First-principles data

## hexagonal VB₂, -1.5% [0001] uniaxial strain
r²SCAN results
theoretical band gap: 0.00 eV
expt.: unstrained VB2 (P6/mmm): band gap 0 eV (a metal, no gap)

## W₂PtIr (#38), constrained to the W₂PtAg lattice
HSE results
theoretical band gap: 0.00 eV

## LaInSe₃ (#11), constrained to the YInSe₃ lattice
DD-RSH-CAM results
theoretical band gap: 2.74 eV

## Re4S5Se3 (Cm)
LDA results
theoretical band gap: 0.00 eV